[PBEsol] Na2KP (Pmmn), under biaxial strain of -0.75% in the (001) plane: calculated E_gap = 0.3 eV
[HSE06] Be2SSe (P-4m2), at 4.5 GPa: calculated E_gap = 3.3 eV
[HSE06] V2WC3 (Cm): calculated E_gap = 0.0 eV
[DD-RSH-CAM] Sc2Si2Se7 (C2/m): calculated E_gap = 1.3 eV
[DD-r²SCANH] rock-salt MgO, under biaxial strain of +1.2% in the (110) plane: calculated E_gap = 8.2 eV; vs experimental value: unstrained MgO (Fm-3m): band gap = 7.8 eV
[HISS+SOC] WOF3 (Cmcm), under biaxial strain of +2.4% in the (100) plane: calculated E_gap = 0.0 eV
[B3PW91] AgCaSrAs (F-43m): calculated E_gap = 0.5 eV
[PBEsol] RhP (Cmcm): calculated E_gap = 0.0 eV; vs experimental value: RhP (phase not stated): band gap = 0 eV (a metal, no gap)